DFT results

When PdTa4 in I4/m, No. 87 (P = 10 GPa) is calculated with PET-OMat-S (machine-learned potential), the volume is 16.9 Å³/atom.
We ran PBEsol on InGa4NAs4 in R3m and found that its volume is 21.1 Å³/atom.
When YCaSe2 in R-3m, No. 166 (ε_biax = +4.5% in the (0001) plane) is calculated with r2SCAN, the volume is 26.0 Å³/atom.
When Zr2InN in P63/mmc is calculated with SevenNet-0 (machine-learned potential), the volume is 17.8 Å³/atom.
When Ti3InO in Cmcm (at 3 GPa) is calculated with PBEsol, the volume is 14.3 Å³/atom.
We ran TPSS on D022 Al3V (ε_biax = +2% in the (110) plane) and found that its volume is 15.0 Å³/atom.
When Mo3Ta5 in P4/mmm is calculated with r2SCAN, the volume is 17.0 Å³/atom.
When Al3In2As4P in I-4m2, No. 119 is calculated with PET-MAD-S 1.6 (machine-learned potential), the volume is 24.5 Å³/atom.
When β-NbBiO4 (ε_biax = +1% in the (010) plane) is calculated with PBEsol, the volume is 13.6 Å³/atom. When unstrained NbBiO4 (P-1) is measured, the volume is 13.55 Å³/atom (diffraction).
We ran r2SCAN on L12 PuPd3 in Pm-3m (remark: not the ground state) and found that its volume is 17.6 Å³/atom. As measured, it has a volume of 17.29 Å³/atom (diffraction).
When RhMnAsO in Pmmn, No. 59 (ferromagnetic alignment) is calculated with r2SCAN, the volume is 17.7 Å³/atom.
When AgNCO in Cmcm, No. 63 (P = 2 GPa) is calculated with r²SCAN+D3(BJ), the volume is 13.4 Å³/atom.
When Sb2AsO2 in C2/m is calculated with rev-vdW-DF2, the volume is 19.9 Å³/atom.
When Al3Pd2Fe in P4/mmm, No. 123 is calculated with MS0 (remark: doubtful: it relaxed to a cell whose proportions differ from the given one's by over 8%), the volume is 13.1 Å³/atom.
We ran PBEsol on SnSc4Te3 in Pm-3m, No. 221 and found that its volume is 24.5 Å³/atom.
When TiHf2S6 in P-31m, No. 162 is calculated with r²SCAN+rVV10, the volume is 21.3 Å³/atom.